MACE-MPA-0 (machine-learned potential) run on MgPb2Sn2Te5 [Imm2, no. 44] finished: energy of formation = -0.45 eV/atom
PBEsol run on CaTe [P6_3/mmc, no. 194], +1% uniaxial strain along [1-100] finished: energy relative to the unstrained cell = 0.479 meV/atom, uniaxial stress, positive in tension = 0.514 GPa
AFQMC run on zinc-blende GeC [F-43m] finished: cohesive energy = 5.463 eV/atom
LDA+SOC run on Th2As2Se [P-3m1, no. 164] finished: shear modulus (Hill average) = 18.43 GPa, Young's modulus (Hill average) = 51.75 GPa, elastic constant C11 = 108.2 GPa, elastic constant C12 = 79.60 GPa, elastic constant C13 = 77.50 GPa, elastic constant C33 = 124.4 GPa
r²SCAN+D3(BJ) run on SiBr3 [R-3, no. 148], at 3 GPa finished: volume = 27.8 Å³/atom; vs measured: SiBr3 (C2/m) at ambient pressure: volume 33.76 Å³/atom (173 K, diffraction)
PBEsol run on ZnGePAs [R3m, no. 160] finished: density of states within about 0.2 eV of the Fermi level = 0.082 states/eV per atom, shear modulus (Hill average) = 37.13 GPa, Young's modulus (Hill average) = 94.75 GPa, elastic constant C11 = 132.7 GPa, elastic constant C12 = 57.95 GPa, elastic constant C13 = 30.61 GPa
r2SCAN run on ordered Sc4ZrZn0.5Hg0.5 [I4/mmm, no. 139], +1% uniaxial strain along [110] finished: lowest optical phonon at the zone centre (negative if imaginary) = 59.48 cm⁻¹
r2SCAN run on CaCu2Si [P63/mmc] finished: calculated band gap = 0.00 eV